Calculated properties

Within r²SCAN, the scandium cobalt nickel boride Sc₂Co₅NiB₄ (Cmmm) is found to have a DOS within ~0.4 eV of EF of 0.480 states/eV per atom and a highest zone-center phonon frequency of the computed cell of 737.6 1/cm.
Within r²SCAN, the potassium thorium copper sulfide K₂ThCu₂S₄ (C2/m) ((100) biaxial strain, ε = +1.5%) is found to have a lattice parameter along the a axis of 14.50 angstrom, a lattice parameter b of 4.073 angstrom, a lattice constant c of 7.732 angstrom, a D_calc of 4.407 g/cm³, an average nearest-neighbor distance of 2.590 angstrom and a minimum first-shell coordination distance d_min of K of 3.189 angstrom. Experimentally, K2ThCu2S4 (C2/m) has a = 14.522, b = 4.026, c = 7.566 Å (on the paper's own axes).
Hg6Se4TeS (Cm) was studied in HSE, where its average volume per atom equals 29.8 A^3/atom.
Within GGA-PBEsol, the lanthanum scandium oxide LaScO₃ (P2₁/m) is found to have a θD^el of 411.2 K.
Within AM05, Ru₂YGeP (I4mm) is found to have a DOS within ~0.2 eV of EF of 0.348 states/eV per atom.
the magnesium cadmium oxide Mg₂CdO₃ (P6̄m2) was studied in MACE-MPA-0 (machine-learned potential), where its average volume per atom equals 13.2 A^3/atom.
Within MACE-MPA-0 (machine-learned potential), the Ba-Pt-Al-Sn compound BaPtAlSn₂ (Imm2) (remark: without LO-TO splitting) is found to have an ω_max(Γ) of 220 1/cm.
Within r²SCAN, Al₄GaN₂P₃ (I4̄m2) is found to have a min. optical phonon freq. at Γ (imag. as negative) of 96.97 1/cm.
Within r²SCAN, the cesium chloride CsCl₂ (I4/mmm) (uniaxially strained by -1.5% along [100], zero transverse strain) (remark: without LO-TO splitting) is found to have an ω_max(Γ) of 339 1/cm.
Within LDA, the Mn-Co-Pt-Ni compound MnCoPtNi (P1̄) is found to have a DOS within ~0.4 eV of EF of 1.490 states/eV per atom, a spin polarization near EF of 4.33 % and a largest local spin magnetic moment μ_spin of 2.979 μB.
AlHfIr2 (Fm-3m) was studied in HSE, where its DOS within ~0.2 eV of EF equals 0.731 states/eV per atom and its mean carrier speed at the Fermi energy equals 3.701 10⁵ m/s.
the scandium indium sulfide ScInS₂ (R3m) ((0001) biaxial strain, ε = -2.4%) was studied in GGA-PBEsol, where its average volume per atom equals 20.7 A^3/atom.
the thallium fluoride TlF (P4/nmm) was studied in DD-PBE0+SOC, where its theoretical minimum vertical band gap equals 4.193 eV.
Within CAM-B3LYP, the cadmium scandium indium oxide CdScInO₄ (Imma) (remark: doubtful: it includes the strain energy of another functional's geometry) is found to have an E_mix (ref. CdIn₂O₄ and CdSc₂O₄, both Fd3̄m) of 19.56 meV/atom.
Within AM05, Si₅C (P6̄m2) is found to have a theoretical energy band gap of 0.00 eV.
In₄As₂NP (Cm) (uniaxially strained by +2% along [001]) was studied in MACE-MPA-0 (machine-learned potential) (remark: without LO-TO splitting), where its ω_max(Γ) equals 427 1/cm.
Within HISS, the lead tin telluride PbSnTe₂ (R3m) (uniaxially strained by +2.4% along [11̄00]) (remark: without LO-TO splitting) is found to have an ω_max(Γ) of 143 1/cm. In experiments on unstrained Pb0.5Sn0.5Te (alloy, cubic rocksalt, Fm-3m), the highest zone-centre phonon is 29.04 cm⁻¹ (5 K, inelastic neutron scattering).
Within HSE, the strontium sulfide SrS₂ (I4/mcm) (1.5 GPa) is found to have a theoretical energy band gap of 2.36 eV. When SrS2 (C2/c) is measured, the band gap is 2.47 eV (nanostructure, diffuse reflectance).
the indium gold arsenide In₃AuAs₄ (I4̄2m) was studied in HSE, where its E_form equals -0.10 eV atom⁻¹.
Al₂ZrSr₂BaO₉ (P3̄m1) ((0001) biaxial strain, ε = -0.5%) was studied in HSE12+SOC, where its average volume per atom equals 12.1 A^3/atom.
Within GGA-PBEsol, the beryllium mercury zinc telluride BeHgZn₂Te₄ (I4̄) (remark: doubtful) is found to have a mean electronic dielectric constant ε∞ of 9.895, an average κL at room temperature of 3.699 W/mK, a κph(300 K) perpendicular to the c axis of 3.974 W/mK, a lattice thermal conductivity in the c direction at room temperature of 3.151 W/mK, an average κL at room temperature (isotopically pure) of 3.767 W/mK and an orientationally averaged refractive index in the long-wavelength limit of 3.146.
the beryllium copper bromide BeCu₂Br₄ (I4̄2m) was studied in r²SCAN, where its theoretical minimum vertical band gap equals 2.319 eV.
the hafnium germanide Hf₂Ge (I4/mcm) was studied in OFR2, where its DOS within ~0.2 eV of EF equals 0.396 states/eV per atom.
Within GGA-PBEsol, ordered Ba₂Si₀.₅Ge₀.₅O₂Se₂ (Pm) is found to have a shear modulus (VRH average) of 21.89 GPa, a polycrystalline Young's modulus (Hill) of 56.19 GPa, a VRH Poisson's ratio of 0.283, a longitudinal sound velocity vl (polycrystalline) of 3.666 km/s and an isotropic aggregate VS of 2.015 km/s.